| Formula | Space group | Case | experiment | Theory | Remark | Result |
|---|---|---|---|---|---|---|
| RaCd2Sb2 | P-3m1 | at 2 GPa | - | LDA | - | D(E) averaged from about 0.2 eV below to about 0.2 eV above EF 0.049 states/eV per atom |
| Y2Cu6B | Fm-3m | - | - | PBEsol | - | D(E) averaged from about 0.2 eV below to about 0.2 eV above EF 0.679 states/eV per atom |
| La2RhC | Immm | - | - | optB88-vdW | - | D(E) averaged from about 0.2 eV below to about 0.2 eV above EF 0.887 states/eV per atom; average Fermi velocity 3.015 10⁵ m/s |
| ZnAu2Al | P4/mmm | on the lattice of MgAu2Al | - | r2SCAN | - | D(E) averaged from about 0.2 eV below to about 0.2 eV above EF 0.249 states/eV per atom; average Fermi velocity 12.65 10⁵ m/s; Drude plasma energy ħω_p averaged over directions 8.348 eV; intraband plasma frequency ωp (E ∥ ab) 8.278 eV; c-axis Drude plasma frequency 8.486 eV; product of resistivity and electron mean free path, averaged over directions 9.827 10⁻¹⁶ Ω m² |
| Zn2Cu3Ge | R-3m | - | - | HSE06 | - | D(E) averaged from about 0.2 eV below to about 0.2 eV above EF 0.244 states/eV per atom |
| Cu3Au-type MnPt3 | - | +1.6% (110) biaxial strain, out-of-plane dimension fixed | unstrained MnPt3 (Pm-3m): ordered moment = 3.6 μB (for Mn, 77 K, neutron diffraction with magnetization) | r2SCAN+rVV10 | - | D(E) averaged from about 0.2 eV below to about 0.2 eV above EF 0.751 states/eV per atom; average Fermi velocity 4.570 10⁵ m/s; spin polarisation in the vicinity of the Fermi level 19.23 %; maximum spin magnetic moment on a single atom 4.083 μ_B |
| Rh3Sb | P63/mmc | - | - | r2SCAN+D3(BJ)+SOC | - | D(E) averaged from about 0.2 eV below to about 0.2 eV above EF 0.739 states/eV per atom |
| ScZrGa | P4/nmm | - | - | r2SCAN | - | D(E) averaged from about 0.2 eV below to about 0.2 eV above EF 0.716 states/eV per atom; Drude plasma energy ħω_p averaged over directions 3.195 eV; intraband plasma frequency ωp (E ∥ ab) 3.698 eV; c-axis Drude plasma frequency 1.809 eV; product of resistivity and electron mean free path, averaged over directions 18.21 10⁻¹⁶ Ω m²; ρλ perpendicular to the c-axis 13.77 10⁻¹⁶ Ω m² |
| Ti3Pd | I4/mmm | - | - | r2SCAN | doubtful: the average over energy may be far from the value at the Fermi level itself, and can even change the other way | D(E) averaged from about 0.2 eV below to about 0.2 eV above EF 1.442 states/eV per atom |
| Zr3Pt2RhZn3 | P-62m | - | - | r2SCAN+SOC | - | D(E) averaged from about 0.2 eV below to about 0.2 eV above EF 0.640 states/eV per atom |
| Ca2NiCu | Amm2 | - | - | PBEsol | - | D(E) averaged from about 0.2 eV below to about 0.2 eV above EF 0.481 states/eV per atom; average Fermi velocity 4.648 10⁵ m/s; polycrystalline shear modulus in the Voigt-Reuss-Hill approximation 22.50 GPa; E_Hill 57.75 GPa; Drude plasma energy ħω_p averaged over directions 3.865 eV; product of resistivity and electron mean free path, averaged over directions 18.47 10⁻¹⁶ Ω m² |
| WRuCu2 | Amm2 | - | - | r2SCAN+SOC | - | D(E) averaged from about 0.2 eV below to about 0.2 eV above EF 0.642 states/eV per atom |
| Ca6PtAg | Amm2 | +1.5% uniaxial strain along [010] | - | HSE12+SOC | - | D(E) averaged from about 0.2 eV below to about 0.2 eV above EF 0.546 states/eV per atom; strain energy per atom 0.420 meV per atom; σ (uniaxial, tension positive) 0.315 GPa |
| PtAu3 | P4/mmm | on the lattice of NiAu3 | - | optB86b-vdW+SOC | - | D(E) averaged from about 0.2 eV below to about 0.2 eV above EF 0.377 states/eV per atom |
| BaAgGe | P-6m2 | - | - | LDA (VWN) | - | D(E) averaged from about 0.2 eV below to about 0.2 eV above EF 0.934 states/eV per atom; average Fermi velocity 3.208 10⁵ m/s |
| BaPtZnIn | R3m | +1.5% uniaxial strain along [0001] | - | PBEsol | - | D(E) averaged from about 0.2 eV below to about 0.2 eV above EF 0.488 states/eV per atom; average Fermi velocity 4.824 10⁵ m/s; strain energy per atom 0.760 meV per atom; σ (uniaxial, tension positive) 0.747 GPa |